DFT results

Na3Ti14N18 in P-31m, (2-1-14) surface | r2SCAN | vacuum work function: 3.12 eV
tetragonal Cl2 Cs3 I1 in No. 123 | r2SCAN+rVV10 | self-trapping energy E_ST of a hole: 0.53 eV | self-trapped hole (STH) level above E_v: 1.56 eV | activation energy for hole hopping: 0.07 eV
orthorhombic Bi1 In1 O8 Sn2 in No. 71 | r2SCAN | mean atomic volume: 12.7 Å^3/atom
monoclinic Bi1 Na2 O6 Sb1 in No. 14 | r2SCAN | bulk elastic modulus: 122 GPa
Zr5C4N in I4/m, dilute Cu solute | r2SCAN | ΔH_sol(Cu): 1.86 eV | enthalpy of solution of Cu at saturation: 1.95 eV | Cu solute misfit volume ΔV: 8.9 Å3 | ΔH_sol(saturation) − ΔH_sol(elemental reference): 0.09 eV
orthorhombic Ge2 Ni2 S1 Se3 in No. 42 | r2SCAN | rigidity modulus: 12 GPa | Young's modulus E: 35 GPa
Al2Si2O7 in P-31m | HSE06 | computed min. direct gap: 7.77 eV
tetragonal Nb4 Si3 W1 in No. 140 | r2SCAN | total magnetic moment per atom: 0.00 μ_B/atom
CdSc2Se4 in Fd-3m | r2SCAN+rVV10 | mean atomic volume: 25.3 Å^3/atom
trigonal SrTa2O6 (strontium metatantalate) in No. 162, (10-11) slab | r2SCAN | surface formation energy: 0.77 J m⁻²
tetragonal Al1 Rh2 Sn1 in No. 123 | r2SCAN | mean atomic volume: 15.1 Å^3/atom
GdMgBO4 in P21/c | r2SCAN | ρ: 5.45 g/cm3 | crystal binding energy relative to isolated atoms: 6.44 eV per atom
monoclinic Ge1 Ho2 Mg1 O6 in No. 14 | HSE06 (remark: without LO-TO splitting) | highest-frequency Γ mode without LO–TO splitting: 703 cm⁻¹
tetragonal CuAlTe2 (copper aluminum telluride) in No. 122 | HSE06 | computed min. direct gap: 2.22 eV | computed band gap with SOC: 2.02 eV | ρ: 5.19 g/cm3 | formation energy with respect to competing phases: -71 meV atom⁻¹ [measured: band gap 2.06 eV, density 5.5 g/cm³ (chalcopyrite)]
tetragonal Ca4 Ni16 Si7 Y2 in No. 139 | r2SCAN | mean atomic volume: 13.8 Å^3/atom
Na2ReO4 in I4/mmm, (112) surface | r2SCAN (remark: perhaps lowered by a distortion) | surface formation energy: 0.61 J m⁻²
hexagonal YGaO3 in No. 185, (10-10) slab | r2SCAN+rVV10 | surface formation energy: 1.29 J m⁻²
Al5As3S3 in I212121 | r2SCAN+rVV10 | rigidity modulus: 34 GPa | Young's modulus E: 85 GPa
Ta3B2 in P4/mbm, (110) surface | r2SCAN | surface formation energy: 3.57 J m⁻²
orthorhombic As1 Mn1 Ti1 in No. 62 | r2SCAN | formation energy per atom: -0.76 eV per atom
tetragonal Au2 Bi1 Pr4 Y1 in No. 140 | r2SCAN+rVV10 | rigidity modulus: 27 GPa | Young's modulus E: 70 GPa
rhombohedral Al1 Ru7 Ti6 in No. 148 | r2SCAN | formation energy per atom: -0.86 eV per atom
monoclinic K1 N2 Nb1 in No. 15 | r2SCAN+rVV10 | ρ: 3.40 g/cm3 | formation energy with respect to competing phases: 101 meV atom⁻¹ | crystal binding energy relative to isolated atoms: 5.25 eV per atom
orthorhombic Se19 W10 in No. 44 | r2SCAN+rVV10 | formation energy per atom: -0.54 eV per atom
monoclinic Mg1 O8 Pt1 V2 in No. 12 | r2SCAN+U | rigidity modulus: 50 GPa | Young's modulus E: 126 GPa
t-hafnium dioxide, (102) slab | r2SCAN | surface formation energy: 1.48 J m⁻²
tetragonal Ir4 Na1 Si4 Y1 in No. 123 | r2SCAN | rigidity modulus: 92 GPa | Young's modulus E: 231 GPa
orthorhombic As1 B2 P1 in No. 29 | HSE06 | computed band gap: 1.97 eV
tetragonal Au1 Pd1 Y1 in No. 107 | r2SCAN (remark: with spin-orbit coupling) | formation energy with respect to competing phases: 52 meV atom⁻¹
hexagonal Bi8 Mn9 in No. 187 | r2SCAN | maximum magnetic moment on an individual atom: 4.20 Bohr magnetons | net magnetization: 0.82 T | absolute value of the spin polarization at E_F: 32 % | energy change from FM to the most stable non-FM ordering: -13.6 meV per magnetic atom
trigonal Ga1 Ni2 Zn3 in No. 164 | r2SCAN | mean atomic volume: 12.4 Å^3/atom
Al4Ge3Sb4SiO24 in Pmm2 | r2SCAN+rVV10 | rigidity modulus: 143 GPa | Young's modulus E: 358 GPa